Calculated properties

Formula	Space group	System	Theory	Remark	Result	lab value
cubic barium titanium oxide	Pm-3m, No. 221	-	r2SCAN	-	theoretical band gap 2.2 eV	band gap 3.41 eV (thermal gap from high-temperature equilibrium conductivity (above 600 C), conductivity minimum vs PO2)
ordered ZnTe0.5Se0.5	P3m1, No. 156	-	r2SCAN+D3(BJ)	doubtful: it includes the strain energy of another functional's geometry	formation energy -0.7 eV atom⁻¹	-
FeCoPt3PdNi2	Pmm2, No. 25	1 + 1 superlattice	EAM (force field)	-	B0 209 GPa	-
WMoSe2Te2	P3m1, No. 156	-	GW (G0W0@PBEsol)	-	theoretical band gap 1.0 eV	-
Pd2CoNiGe2Si2	Pm, No. 6	1 + 1 superlattice	PBEsol	-	D_calc 8.021 g/cc; mean nearest-neighbour (NN) spacing 2.356 Å; unit-cell parameter a 5.435 Å; b-axis length 3.393 Å; lattice constant c 5.971 Å; lattice parameter β (conventional cell) 90.19 degrees	-
Pb3CdSe4	C2/m	-	MACE-MPA-0 (machine-learned potential)	-	formation energy -0.5 eV atom⁻¹	-
KSnSb	P63mc, No. 186	-	LDA	-	mean atomic volume 34 Å³ per atom	volume 35.89 Å³/atom (diffraction)
ZrCl	-	sheet	PET-OMat-S (machine-learned potential)	doubtful: it includes the strain energy of another functional's geometry	formation energy -1.4 eV atom⁻¹	-
CsRbCa2Y2Te6	C2/m, No. 12	2 + 2 superlattice	MACE-MPA-0 (machine-learned potential)	-	B0 16 GPa	-
CoPt	P4/nmm, No. 129	2 + 2 superlattice	PET-OMat-S (machine-learned potential)	-	arithmetic mean of the Voigt and Reuss shear moduli 90.72 GPa; isotropic Young's modulus in the Voigt–Reuss–Hill (VRH) scheme 237.6 GPa; Poisson's ratio (Hill) 0.310; speed of sound (longitudinal, polycrystalline) 4.568 km s⁻¹; vt (polycrystal) 2.399 km s⁻¹; Debye temperature (elastic) 336.4 K	CoPt (phase not stated): Young's modulus 196.13 GPa (tempered after quenching, partly ordered)
ScSbSe2Te	-	sheet, two layers, turned 180°, Te over Se	PBE+D3(BJ)	doubtful	WF 3.9 eV	-
PtS2 (platinum(IV) sulfide)	-	sheet, two layers, parallel, S over S	PET-MAD-S 1.6+D3(BJ) (machine-learned potential)	-	interlayer binding energy Eb of the two sheets 0.224 J/m^2	-
Co2NiPdSi3Ge	Pm, No. 6	1 + 1 superlattice	PBE	-	density of states N(E) averaged over approximately EF ± 0.4 eV 0.392 states/eV per atom	-
NbVW2Ge4Si4	Pmmm, No. 47	1 + 1 superlattice	PBE	-	Nb–neighbour distance averaged over the 10 closest atoms 2.704 Å	-
fluorite-type SrCl2	Fm-3m	-	PET-MAD-S 1.6 (machine-learned potential)	-	B0 39 GPa	bulk modulus 33.5 GPa (fluorite, 300 K, adiabatic, from single-crystal constants, pulse ultrasonic elastic constants)
TaNbAsP	Pmm2	1 + 1 superlattice	PBE	-	theoretical band gap 0.0 eV	-